PrSbTe in P4/nmm by HSE06 -> net magnetization 0.65 μB/atom
Ag2CoCu in P4mm, #99, (1 1 0) slab, film thickness 7.7 Å by PBEsol -> net magnetization 0.42 μB/atom
rutile MoO2, (1 0 0) slab, film thickness 11.5 Å by PBEsol -> net magnetization 0.15 μB/atom
Ba2O6RuZr in P4/mmm, #123 by LDA -> net magnetization 0.05 μB/atom
B2 MnNi, (1 1 0) slab, film thickness 10.1 Å by revPBE -> net magnetization 2.17 μB/atom
Hf2NbO16TaTi4 in Imm2, #44 by PBEsol -> net magnetization 0.08 μB/atom
RhCo, (100) film, about 8 Å thick ({0001} on the underlying hexagonal axes) by AM05 -> net magnetization 1.20 μB/atom
L10 NiFe in P4/mmm, (110) surface, 5.2 Å film by RPBE (remark: doubtful: the k-mesh, or the interpolation on it, may be too coarse) -> net magnetization 1.75 μB/atom
Fe3Sn in Fm-3m by LDA -> net magnetization 1.52 μB/atom; vs experiment: Fe3Sn (P63/mmc): saturation moment per atom 1.7 μB (single crystal, 2 K, SQUID magnetometry)
CoFe2Pd in P4/mmm, #123, (1 1 0) slab, film thickness 5.7 Å by revPBE -> net magnetization 2.00 μB/atom
F8FeMg2Ni in Immm, #71 by LDA+U -> net magnetization 0.50 μB/atom
CoPd in P-3m1, #164 by LDA -> net magnetization 1.02 μB/atom; vs experiment: CoPd (phase not stated): saturation moment per atom 1.16 μB
AlGaO6Ti2 in R3, #146 by PBE -> net magnetization 0.20 μB/atom
BFe in Pnma, #62, (0 0 1) slab, film thickness 7.9 Å by PBEsol -> net magnetization 0.83 μB/atom
MgZnO2, (010) film, about 11 Å thick ({10-10} on the underlying hexagonal axes), with Cu for the outermost Mg by PBEsol -> net magnetization 0.08 μB/atom
hcp Ni in P63/mmc, (10-10) surface, 10.8 Å film by PBE -> net magnetization 0.65 μB/atom